First-principles data

At the r2SCAN level, ScInO<sub>3</sub> (R32, #155) shows a mean atomic volume of 12 Å3/atom.

At the MACE-MPA-0 (machine-learned potential) level, YNbO4 (P21) shows a mean atomic volume of 13 Å3/atom. As measured, YNbO4 (C2/c) has a volume of 12.22 Å³/atom (diffraction).

According to rigid-ion Morse (force field), BaCa3Ti4O12 (Im-3m) has a mean atomic volume of 12 Å3/atom.

According to MACE-MPA-0 (machine-learned potential), LiGaS2 (R3m) has a mean atomic volume of 18 Å3/atom. Experimentally, LiGaS2 (Pna21) has a volume of 19.90 Å³/atom (diffraction).

At the MACE-MPA-0 (machine-learned potential) level, In<sub>3</sub>GaAl<sub>2</sub>As<sub>2</sub>Sb<sub>4</sub> (Cm, #8) shows a mean atomic volume of 31 Å3/atom.

According to SevenNet-0 (machine-learned potential), CsRbNa<sub>2</sub>H<sub>4</sub>O<sub>4</sub> (Cm, #8) has a mean atomic volume of 18 Å3/atom.

At the r²SCAN+D3(BJ)-ATM level, BaZnF<sub>4</sub> (barium zinc fluoride) (Cmc2<sub>1</sub>, #36) shows a mean atomic volume of 15 Å3/atom. Experimentally, it has a volume of 14.85 Å³/atom (295 K, diffraction).

At the PET-MAD-S 1.6 (machine-learned potential) level, CdMgSTe (P3m1, #156) shows a mean atomic volume of 29 Å3/atom.

According to rev-vdW-DF2, NbWSe<sub>4</sub> (C2/m, #12) has a mean atomic volume of 21 Å3/atom.

At the PBEsol level, Sn<sub>3</sub>ZnO<sub>4</sub> (Pm-3m, #221) shows a mean atomic volume of 15 Å3/atom.

At the PBE level, SnSiGe<sub>2</sub> (I-42d, #122) shows a mean atomic volume of 26 Å3/atom.

According to SevenNet-l3i5+D3(BJ) (machine-learned potential), WMoS<sub>4</sub> (Pmmn, #59) has a mean atomic volume of 17 Å3/atom.

At the PBE level, ferroelectric lithium metaniobate (R3c, #161) shows a mean atomic volume of 11 Å3/atom. When it is measured, the volume is 10.62 Å³/atom (300 K, diffraction).

At the PBE level, Al3GaP4 (P-43m) shows a mean atomic volume of 21 Å3/atom.

According to rev-vdW-DF2, ScNbS<sub>2</sub>Se<sub>2</sub> (Pm, #6) has a mean atomic volume of 22 Å3/atom.

At the SevenNet-l3i5 (machine-learned potential) level, ilmenite-type MgGeO3 (R-3) shows a mean atomic volume of 10 Å3/atom. In experiments on it, the volume is 9.67 Å³/atom (diffraction).

According to r2SCAN, monoclinic indium orthotantalate has a mean atomic volume of 12 Å3/atom. When InTaO4 (P2/c) is measured, the volume is 11.98 Å³/atom (diffraction).

According to MACE-MPA-0 (machine-learned potential), Ga<sub>2</sub>AlP<sub>3</sub> (P3m1, #156) has a mean atomic volume of 21 Å3/atom.

At the PET-OMAD-S (machine-learned potential) level, CdPbSSe (R3m, #160) shows a mean atomic volume of 24 Å3/atom.

According to optB88-vdW, MoReS<sub>4</sub> (C2/m, #12) has a mean atomic volume of 18 Å3/atom.

According to LDA, S (elemental sulfur) (Pm-3m, #221) has a mean atomic volume of 16 Å3/atom. Experimentally, S (Fddd) has a volume of 25.52 Å³/atom (diffraction).

At the GFN1-xTB (tight binding) level, Al2PAs (P3m1) shows a mean atomic volume of 21 Å3/atom.

According to SevenNet-0 (machine-learned potential), Ag<sub>3</sub>PdZn<sub>4</sub> (R-3m, #166) has a mean atomic volume of 16 Å3/atom.

At the r²SCAN+D3(BJ)-ATM level, In<sub>4</sub>AlGaAs<sub>6</sub> (Cm, #8) shows a mean atomic volume of 26 Å3/atom.

At the r2SCAN level, CSi<sub>3</sub> (R3m, #160) shows a mean atomic volume of 15 Å3/atom.

According to PBEsol, LaFeSi (P4/nmm, #129) has a mean atomic volume of 19 Å3/atom.

At the PBE+D3 level, BaSr<sub>3</sub>S<sub>4</sub> (Pm-3m, #221) (remark: doubtful) shows a mean atomic volume of 28 Å3/atom.

According to PET-OMat-S (machine-learned potential), Pb<sub>4</sub>SeS<sub>3</sub> (Pm-3m, #221) has a mean atomic volume of 28 Å3/atom.

At the PBE+D4 level, rutile-type silicon(IV) oxide shows a mean atomic volume of 8 Å3/atom. Experiment gives it a volume of 7.75 Å³/atom (diffraction).

At the PBEsol level, wurtzite AlSb (P63mc) shows a mean atomic volume of 29 Å3/atom. In experiments on AlSb (F-43m), the volume is 28.86 Å³/atom (diffraction).

According to PBEsol, Fe<sub>3</sub>Ni<sub>2</sub> (C2/m, #12) has a mean atomic volume of 11 Å3/atom.

At the r2SCAN level, L10 PdPt (P4/mmm) shows a mean atomic volume of 15 Å3/atom.